Co3Ge2SiTi3 (P-62m) by DFT (PBEsol) => N(E) within ~0.2 eV of EF 0.845 states/eV per atom, spin polarization near the Fermi level 3.19 %, largest local spin magnetic moment μ_spin 0.090 μ_B
PbSi3Sn6 (Cm) by PBE+D3 (remark: doubtful) => N(E) within ~0.2 eV of EF 0.048 states/eV per atom
awaruite (FeNi3) by r2SCAN meta-GGA => N(E) within ~0.2 eV of EF 0.587 states/eV per atom, Fermi velocity averaged over the Fermi surface 3.951 10⁵ m/s, spin polarization near the Fermi level -58.49 %, largest local spin magnetic moment μ_spin 3.135 μ_B; vs experiment: ordered moment 2.75 μB (for Fe, neutron diffraction)
CuFeP (P-62m), at 6 GPa by vdW-DF => N(E) within ~0.2 eV of EF 0.509 states/eV per atom, spin polarization near the Fermi level 9.11 %, largest local spin magnetic moment μ_spin 1.856 μ_B
GeHg2 (I41/amd) by rev-vdW-DF2 => N(E) within ~0.2 eV of EF 0.455 states/eV per atom
AlRh4SbZr2 (R-3m) by DFT (PBEsol) => N(E) within ~0.2 eV of EF 0.419 states/eV per atom
Mo5W3 (C2), -1.2% biaxial strain in the (001) plane by r2SCAN meta-GGA => N(E) within ~0.2 eV of EF 0.505 states/eV per atom, mean in-plane stress σ∥ (positive = tensile) -6.384 GPa
AsBrHg2 (P3m1), on the lattice of Cd2AsBr by DFT (PBEsol) => N(E) within ~0.2 eV of EF 0.139 states/eV per atom
Ni3Al4 (C2/m), +1.5% shear strain between [001] and [010] by vdW-DF-cx => N(E) within ~0.2 eV of EF 0.493 states/eV per atom
HfV3 (Pmmm), on the lattice of HfTi3 by TPSS => N(E) within ~0.2 eV of EF 1.742 states/eV per atom, Fermi velocity averaged over the Fermi surface 1.894 10⁵ m/s
Al2CoRu (Fm-3m), at 10 GPa by AM05 => N(E) within ~0.2 eV of EF 0.497 states/eV per atom, Fermi velocity averaged over the Fermi surface 4.794 10⁵ m/s
AlGa (C2/m), +3% biaxial strain in the (001) plane by DFT (PBE) (remark: doubtful: the k-mesh, or the interpolation on it, may be too coarse) => N(E) within ~0.2 eV of EF 0.374 states/eV per atom